Simulation summary

Within BEEF-vdW, LiCuH (space group P4/mmm) is found to have a ΔH_f of 0.11 eV/atom.
Within r2SCAN, V4NiPd (space group P2/m) is found to have a lattice constant a of 3.963 Å, a cell length b of 3.243 Å, a unit-cell parameter c of 6.348 Å, a mass density of 7.901 g/cm^3, an average nearest-neighbour interatomic distance of 2.560 Å and an avg. distance from Ni to its 12 NNs of 2.655 Å.
Within PBEsol, Ca8SnGeP2 (space group I4/mmm) (at 1 GPa) (remark: without LO-TO splitting) is found to have an ω_max(Γ) of 228 cm^-1.
Within rVV10, Hf2SnS2Se4 (space group P3m1) (+2% strain along [11-20], no Poisson relaxation) is found to have a lowest optical-branch frequency at the BZ center (negative for an imaginary mode) of 16.67 cm^-1.
Within r2SCAN, Sc6SbAs3Se2 (space group C2) is found to have a volume per atom of 21.3 Å^3/atom.
Within GW (G0W0@PBE), InSb2O4Br (space group P4/mmm) is found to have a theoretical bandgap energy of 1.91 eV.
Hf2PSe2 (space group R-3m) was studied in BEEF-vdW, where its ΔH_f equals -1.30 eV/atom.
Ga6NP2As3 (space group P3m1) was studied in PET-OMat-S (machine-learned potential), where its Hill-averaged shear modulus G_H equals 38.09 GPa, its Young's modulus (Voigt–Reuss–Hill average) equals 96.82 GPa, its elastic modulus C11 equals 118.6 GPa, its elastic modulus C12 equals 53.07 GPa, its elastic modulus C13 equals 33.64 GPa and its elastic modulus C33 equals 157.2 GPa.
Within r2SCAN+D3(BJ), YScO3 (space group R3c) is found to have a volume per atom of 12.7 Å^3/atom.
ScTiPt2 (space group Pmma) was studied in SevenNet-l3i5 (machine-learned potential) (remark: without LO-TO splitting), where its ω_max(Γ) equals 285 cm^-1.
Within r2SCAN, HfPd2Ni (space group I4/mmm) is found to have a ΔH_f of -0.63 eV/atom.
Mg2Zn3S4Se (space group I-4m2) was studied in HSE06, where its electron effective mass m* equals 0.21 m0.
In2Al2AsP3 (space group P3m1) was studied in PET-OMAD-S (machine-learned potential), where its ΔH_f equals -0.33 eV/atom.
Within r2SCAN, Ba3As2P4N8O6 (space group P-1) (+2.4% strain along [001], no Poisson relaxation) is found to have a total (electronic + ionic) dielectric constant of 12.1.
Within HISS+SOC, SrMg2Si2 (space group I4/mmm) is found to have a theoretical bandgap energy of 0.00 eV.
In3GaP4 (space group P3m1) was studied in WC (remark: doubtful: it includes the strain energy of another functional's geometry), where its ΔH_f equals -0.24 eV/atom.
Experimentally, AlN (F-43m) has a highest zone-centre phonon of 646 cm⁻¹ (film, infrared spectroscopic ellipsometry). AlN (space group Fm-3m) was studied in PBEsol (remark: without LO-TO splitting), where its ω_max(Γ) equals 466 cm^-1.
Mg2SnGeAs3P (space group P1) was studied in r2SCAN, where its ε_∞ (isotropic average) equals 9.462 and its long-wavelength refractive index n_∞ averaged over polarisation directions equals 3.076.
Y3Sc2InN6 (space group Cmmm) was studied in r2SCAN (remark: without LO-TO splitting), where its ω_max(Γ) equals 558 cm^-1.
Within HSE06, BaSrSeTe (space group R3m) is found to have a theoretical bandgap energy of 2.45 eV.
SnSi5 (space group Imm2) was studied in PBEsol, where its theoretical bandgap energy equals 0.21 eV.
TiZrTaSe6 (space group P3m1) (biaxially strained by +1.5% in the (0001) plane) was studied in r2SCAN+rVV10, where its lowest optical-branch frequency at the BZ center (negative for an imaginary mode) equals 21.35 cm^-1.
When BaF2 (fluorite, Fm-3m) is measured, the smallest direct gap is 11.0 eV (single crystal, Γ15-Γ1 interband transition, above exciton peak, reflection spectra). Within r2SCANh, orthorhombic BaF2 (space group Pnma) is found to have a theoretical minimum direct band gap of 8.769 eV.
CaAlGa3O7 (space group P1) was studied in LDA, where its electron effective mass m* equals 0.37 m0.
Within HSE06, Hf6NiGe2 (space group P-62m) (uniaxial strain ε = +1% along [0001]) is found to have an electronic density of states near the Fermi level (within about 0.2 eV) of 0.603 states/eV per atom.
When unstrained KCuO (I4/mmm) is measured, the volume is 19.82 Å³/atom (diffraction). Within SevenNet-l3i5 (machine-learned potential), KCuO (space group I4/mmm) (biaxially strained by -1.5% in the (001) plane) is found to have a volume per atom of 19.8 Å^3/atom.
Ge2SSe3 (space group Cm) (-3.6% biaxial strain in the (001) plane) was studied in HSE06+D3(BJ) (remark: without LO-TO splitting), where its ω_max(Γ) equals 436 cm^-1.
Within HSE06, PdSiS3 (space group C2/m) is found to have a theoretical minimum direct band gap of 2.632 eV.
Within PBEsol, Ba3WO6 (space group C2/m) is found to have a total (electronic + ionic) dielectric constant of 31.0.
HfIr (space group P4/mmm) was studied in HSE06, where its electronic density of states near the Fermi level (within about 0.2 eV) equals 0.550 states/eV per atom and its average band velocity magnitude at E_F equals 5.995 10⁵ m/s.
KClF2 (space group C2/m) was studied in AFQMC, where its atomisation energy per atom equals 2.728 eV/atom.
Within r2SCAN, NaLiSn2Br6 (space group R3) is found to have a lowest optical-branch frequency at the BZ center (negative for an imaginary mode) of 36.01 cm^-1, an ε_∞ (isotropic average) of 3.824, a long-wavelength refractive index n_∞ averaged over polarisation directions of 1.956 and a double refraction (n_e − n_o) of -0.017.